DFT-PBE gives rock salt strontium monotelluride (+1.6% biaxial strain parallel to (001)) a computed minimum direct band gap of 2.781 eV. When unstrained SrTe (Fm-3m) is measured, the smallest direct gap is 3.6 eV (optical spectroscopy). RPBE gives Cu2InAlO4 (space group P-3m1) an electron band mass of 0.51 mₑ. DFT-PBEsol gives In$_{2}$Al$_{2}$As$_{3}$Sb (space group Pm) a frequency of the lowest Γ-point optical mode (negative values denote imaginary frequencies) of 48.63 cm^-1. DFT-PBEsol predicts that orthorhombic zinc germanium dinitride (space group Pna2$_{1}$) (remark: without LO-TO splitting) has a top zone-centre optical mode of 761 cm^-1. In experiments on ZnGeN2 (Pna21), the highest zone-centre phonon is 785.9 cm⁻¹ (single crystal, polarized micro-Raman). PBEsol+D3 gives a 2D sheet of Zn$_{2}$PBr (uniaxial strain of +1.5% parallel to the shortest primitive vector) (remark: doubtful) a CBM depth below vacuum of 3.8 eV. vdW-DF predicts that Y$_{2}$FeCo$_{3}$B$_{4}$ (space group C222) (+3.6% uniaxial strain parallel to [001]) has a DOS within ~0.2 eV of E$_{F}$ of 0.415 states/eV per atom, an E(ε) − E(0) of 13.04 meV/atom and a stress along the uniaxial loading direction (positive for tension) of 9.426 GPa. DFT-r2SCAN gives IrAl2 (space group I4/mmm) a volume of 14 Å3/atom. DFT (LDA) predicts that Na$_{4}$AlVO$_{6}$ (space group F222) has an electron band mass of 3.18 mₑ. optB88-vdW gives Ni3Cu3Sn2 (space group Amm2) (-1.5% biaxial strain in the (001) plane) a DOS within ~0.2 eV of E$_{F}$ of 0.511 states/eV per atom. DFT (LDA) predicts that zinc blende ZnS has a Hill-averaged Poisson ratio of 0.312, a speed of sound (longitudinal, polycrystalline) of 5.625 km/s, a v$_{t}$ (polycrystal) of 2.938 km/s and an elastic Debye temperature θ$_{D}$ of 368.6 K. Experiment gives ZnS (F-43m) a Poisson's ratio of 0.28 (Cleartran), a longitudinal speed of sound of 5.36 km/s (sphalerite), a transverse speed of sound of 2.78 km/s (from the shear modulus and density) and a Debye temperature of 315 K (cubic, 300 K). DFT (LDA) predicts that a 2D sheet of Ta$_{2}$Nb$_{2}$TeSe$_{7}$ has a DOS within ~0.2 eV of E$_{F}$ of 0.645 states/eV per atom. PET-OMAD-S (machine-learned potential) predicts that Mo6TiPt (space group Pm-3) has a frequency of the lowest Γ-point optical mode (negative values denote imaginary frequencies) of 102.0 cm^-1.